Formula; Symmetry; System; Theory; Atomic volume [Å³ per atom]; experiment
Pt3Ni5Si4; P3m1, No. 156; +0.75% biaxial strain in the (10-10) plane; PET-OMat-S (machine-learned potential); 12.9; -
CdHgTe2; R3m, No. 160; -; PET-OMat-S (machine-learned potential); 36.7; -
HoCo4Pb6; I-42m, No. 121; -; PBE; 21.3; -
ZnSnSe2; P4mm, No. 99; -; LDA; 23.9; -
SnSb; P-6m2, No. 187; -; PET-OMAD-S (machine-learned potential); 26.2; SnSb (Fm-3m): volume = 28.79 Å³/atom (diffraction)
YInGa2O6; R3; -; PBE; 12.0; -
TiV2NbO8; Pmmm; +0.8% uniaxial strain along [100]; SevenNet-l3i5 (machine-learned potential); 11.1; -
InGaSTe; Fmmm, No. 69; -; optB88-vdW; 28.3; -
Mo3P; I-42m, No. 121; -1.2% biaxial strain in the (001) plane; PBEsol; 14.1; unstrained Mo3P (I-42m): volume = 14.46 Å³/atom (173 K, diffraction)
SrCaPd4As4; C2/m, No. 12; -; PBEsol; 19.0; -
BaSrNCl; R3m, No. 160; -; WC; 24.6; -
zinc-blende InP; F-43m, No. 216; -; r2SCAN; 25.7; volume = 25.41 Å³/atom (diffraction)